Simulation summary

DFT-HSE06 run on cubic BaFeO3, +2.4% uniaxial deformation along [001], cell otherwise fixed finished: net spin moment = 0.8 μB per atom [expt.: unstrained BaFeO3 (cubic perovskite, Pm-3m): saturation moment per atom 0.7 μB (powder, in a saturating field, magnetisation)]
TM run on Cr1 Fe1 Ir2 in Pmmm, orthorhombic (remark: doubtful: it relaxed to a cell whose proportions differ from the given one's by over 8%) finished: net spin moment = 0.5 μB per atom
DFT-PBEsol run on As2 Ge1 Mg1 in P-4m2, tetragonal finished: elastic stiffness constant C13 = 43.76 GPa, elastic stiffness constant C33 = 93.13 GPa, elastic stiffness constant C44 = 24.40 GPa, ν_VRH = 0.342, polycrystalline longitudinal sound velocity = 4.453 km s⁻¹, S-wave velocity of the polycrystalline material = 2.180 km s⁻¹
r2SCAN+rVV10 run on B4 Mn1 in Pnnm, orthorhombic, uniaxially strained by +0.75% along [100] finished: net spin moment = 0.1 μB per atom
PET-OMAD-S (machine-learned potential) run on Sn2Si2SbPAs2 in C2 (remark: without LO-TO splitting) finished: highest optical phonon frequency at Γ = 455 cm-1
HSEsol run on F2 K1 O8 Rb1 Se2 in P1, triclinic, (010) biaxial strain, ε = -3% finished: computed bandgap energy = 5.2 eV
PBEsol+U run on I1 N1 W1, two-dimensional (2D) nanosheet finished: work function = 3.4 eV
PBE0 run on body-centered cubic Ag3PO4, (001) biaxial strain, ε∥ = +2.25%, ε⊥ = 0 finished: computed bandgap energy = 2.5 eV
DFT (LDA) run on Ga4 In2 Se1 Te5 in Cm, monoclinic finished: harmonic mean of the directional hole effective masses = 0.298 m₀
DFT-HSE06 run on Ca3 Mo1 O9 Y2 in P-3m1, trigonal finished: ΔHf = -2.8 eV/atom
DFT-r2SCAN run on In2 O6 W1 in C2/m, monoclinic finished: harmonic mean of the directional hole effective masses = 1.534 m₀
DFT-r2SCAN run on Co1 Ir1 Mo4 Si2 in P-4m2, tetragonal finished: net spin moment = 0.2 μB per atom
v2-sregTM run on F3 N1 S1 in Pnma, orthorhombic finished: effective mass of electrons = 0.77 m₀
PET-OMat-S (machine-learned potential) run on Al6 Cu1 Ir2 Pt3 in Cmmm, orthorhombic finished: lowest optical-branch frequency at the BZ center (negative for an imaginary mode) = 61.53 cm-1
DFT-r2SCAN run on Fe1 Ga1 Mn1 W1 in F-43m, cubic finished: ΔHf = 0.1 eV/atom
vdW-DF3-opt1 run on Zr2PtNi3In2 in P-4m2 finished: density of states N(E) averaged over approximately EF ± 0.2 eV = 0.728 states/eV per atom